## Nb2Ba2O7 (No. 36)
PBEsol results
formation enthalpy: -3.04 eV/atom

## RhCoNi2 (C2/m)
r2SCAN results
remark: doubtful: it includes the strain energy of another functional's geometry
formation enthalpy: 0.03 eV/atom

## Sr2ZrSnO6 (Fm-3m)
PBE results
formation enthalpy: -2.77 eV/atom

## V4CrCs2O13 (No. 8)
PBE+U results
formation enthalpy: -2.31 eV/atom

## AlCuO2 (No. 122)
SevenNet-0 (machine-learned potential) results
formation enthalpy: -1.89 eV/atom

## CaF2-type Al2Pt
optB88-vdW results
formation enthalpy: -0.96 eV/atom
measured: formation enthalpy -252 kJ/mol (quoted from the de Boer and Pretorius compilations)

## GaBSb2 (No. 160)
PBE results
formation enthalpy: 0.28 eV/atom

## MgGeAs2 (No. 33)
MS2 results
remark: doubtful: it includes the strain energy of another functional's geometry
formation enthalpy: -0.31 eV/atom